Formula & Symmetry & Case & Functional & V/N [Å3/atom] & lab value \\
\hline
ordered Sn$_{0.5}$Si$_{0.5}$O$_2$ & Cmmm & under 4 GPa pressure & PBE & 10 & - \\
Ga$_3$PAs$_2$ & P3m1 & - & r²SCAN & 22 & - \\
hexagonal close-packed Mg & - & - & MACE-MPA-0 (machine-learned potential) & 23 & volume = 23.24 Å³/atom (diffraction) \\
hexagonal WVS₂Te₂ & P6̄m2 & - & r2SCAN+rVV10 & 21 & - \\
NaK$_5$S$_3$ & P$\bar{6}$2m & - & PBE & 34 & - \\
SnPbSr$_2$O$_6$ & P4/mmm & - & LDA & 14 & - \\
Mg$_6$CdSe$_2$Te$_5$ & R3m & - & MACE-MPA-0 (machine-learned potential) & 33 & - \\
SnSi4Ge5 & R3m & - & PBEsol & 23 & - \\
TiTaRu2 & P4/mmm & at 8 GPa & r²SCAN & 15 & - \\
AlInCdO$_4$ & R3m & +0.8% (11$\bar{2}$0) biaxial strain & PBEsol & 12 & - \\
Ni$_5$Ge$_3$ & C2/c & uniaxial [001] strain of +2% & LDA & 12 & - \\
In$_6$Te$_7$ & P2$_1$/m & under 6 GPa pressure & PBEsol & 27 & - \\